Calculated properties

We ran SCAN on AlLa in Cmcm and found that its volume is 26.4 Å³/atom.
When CdSmCsSe₃ in Cmcm is calculated with BEEF-vdW, the lattice constant a is 4.392 Å, the lattice constant b is 16.425 Å and the lattice constant c is 11.427 Å. As measured, CdSmCsSe3 (Cmcm) has a = 4.3, b = 15.779, c = 11.201 Å (153 K, diffraction, on the paper's own axes).
We ran PBE on K2Mg(CO3)2 in R-3m and found that its lattice constant a is 5.206 Å and its lattice constant c is 17.840 Å. Measurements on it find a = 5.154, c = 17.288 Å (single crystal, synchrotron single-crystal XRD).
When Cr₂₃C₆ in Fm3̄m is calculated with PBE0, the volume is 12.0 Å³/atom. In experiments on it, the volume is 10.41 Å³/atom (diffraction).